Calculated properties

| crystal | space group | case | theory | remark | result | observed |
|---|---|---|---|---|---|---|
| CaLaGaSi (calcium lanthanum gallium silicide) | Amm2, No. 38 | - | r2SCAN+D3(BJ)-ATM | - | DOS within ~0.4 eV of E_F 0.453 states/eV per atom | - |
| GeAl2O4 | Ama2, No. 40 | neutral Ge interstitial, 42-atom host supercell, chemical potentials taken from the elemental phases | SOGGA | doubtful: it includes the strain energy of another functional's geometry | energy of formation 3.43 eV | - |
| VCoNi3Si7 (vanadium cobalt nickel silicide) | Amm2, No. 38 | substitutional As impurity at the Si site (site 3 of 5), 1 out of 14 | DFT-PBEsol | - | substitutional energy 0.94 eV | - |
| NaGeP | P63mc | (11-20) surface, 9.0 Å film | PET-OMAD-S (machine-learned potential) | - | E_surf 0.75 J m⁻² | - |
| LaYAl2 intermetallic | P4/mmm, No. 123 | substitutional Ge impurity at the Al site, 1 out of 16 | DFT-PBEsol | - | DOS within ~0.4 eV of E_F 0.511 states/eV per atom | - |
| AuGa intermetallic | Pnma, No. 62 | - | DFT (r2SCAN) | - | unit-cell parameter a 6.111 Å; b lattice parameter 3.655 Å; lattice constant c 6.353 Å | a = 6.267, b = 3.421, c = 6.397 Å (diffraction, on the paper's own axes) |
| HfNb2P | Cmcm | (010) surface, 9.8 Å film | TM | - | work function Φ 3.85 eV | - |
| Hf4CuS8 (hafnium copper sulfide) | I-4m2, No. 119 | neutral S vacancy (3-fold site), 26-atom host supercell, chemical potentials taken from the elemental phases | DFT-PBEsol | - | energy of formation 4.10 eV | - |